Simulation summary

As measured, unstrained AsB (F-43m) has a volume of 13.63 Å³/atom (diffraction).
Q: What does PBE+D3 give for c-AsB (uniaxial strain ∥ [111]: +2.4%)?
A: The atomic volume is 14.0 Å³/atom.

Q: What does PBE give for rock-salt ScS (space group Fm-3m) (at 5 GPa)?
A: The D(E) averaged from about 0.2 eV below to about 0.2 eV above E$_{F}$ is 0.479 states/eV per atom and the mean Fermi velocity ⟨v$_{F}$⟩ is 7.793 10⁵ m/s.

Q: What does LDA give for AgAl$_{2}$Cu (space group Fm-3m, No. 225) (remark: without LO-TO splitting)?
A: The ω$_{max}$(Γ) is 245 cm-1.

Q: What does r2SCAN give for MgPd (space group Pm-3m, No. 221) (constrained to the PdIn lattice)?
A: The D(E) averaged from about 0.2 eV below to about 0.2 eV above E$_{F}$ is 0.412 states/eV per atom, the mean Fermi velocity ⟨v$_{F}$⟩ is 6.700 10⁵ m/s, the directionally averaged bare plasma frequency is 7.672 eV and the ρ × λ (directional average) is 8.397 10⁻¹⁶ Ω m².

Q: What does PBEsol give for ZrSiC2 (space group P3m1) (remark: without LO-TO splitting)?
A: The ω$_{max}$(Γ) is 761 cm-1.

When unstrained IrO2 (P42/mnm) is measured, the density is 11.7 g/cm³. When unstrained IrO2 (rutile, P42/mnm) is measured, a = 4.505, c = 3.159 Å.
Q: What does PBEsol give for rutile-type IrO$_{2}$ (+2.4% isotropic strain within the (001) plane)?
A: The lattice parameter a is 4.579 angstrom, the unit-cell parameter c is 3.104 angstrom, the volumetric mass density is 11.44 g cm⁻³, the average nearest-neighbor distance ⟨d$_{NN}$⟩ is 1.982 angstrom, the shortest Ir–X distance (X in the first shell) is 1.982 angstrom and the first-shell Ir bond distance (max.) is 1.996 angstrom.

Task: estimate the PBEsol result for antifluorite GeMg$_{2}$ (space group Fm-3m, No. 225) (remark: without LO-TO splitting).
Answer: ω$_{max}$(Γ) 253 cm-1

Q: What does PET-OMAD-S+D3(BJ) (machine-learned potential) give for Cd$_{2}$Se$_{3}$Zn (space group I-4m2, No. 119)?
A: The atomic volume is 25.3 Å³/atom.

Measurements on Al0.75Ga0.25N (alloy, wurtzite, P63mc) find a band gap of 5.25 eV (film, 300 K, deep-UV photoluminescence).
Task: estimate the r2SCAN result for GaAl3N4 (space group I-42m).
Answer: theoretical lowest direct band-gap energy E$_{dir}$ 4.026 eV

Task: estimate the LDA result for CoTe (space group P63/mmc) (remark: without LO-TO splitting).
Answer: ω$_{max}$(Γ) 252 cm-1

Q: What does GW (G₀W₀@PBE) give for Au2S (space group Pn-3m) (+2% biaxial strain in the (001) plane)?
A: The theoretical band gap is 2.28 eV.

In the lab, unstrained Mg2Si (antifluorite, Fm-3m) shows a smallest direct gap of 2.27 eV (E0 transition at k = 0, tentative assignment, electroreflectance).
Task: estimate the HSE06 result for beta-Mg$_{2}$Si (uniaxial strain ∥ [001]: -1.5%) (remark: doubtful: the step to a band edge, which was taken from another method's bands, may not hold here).
Answer: theoretical lowest direct band-gap energy E$_{dir}$ 2.609 eV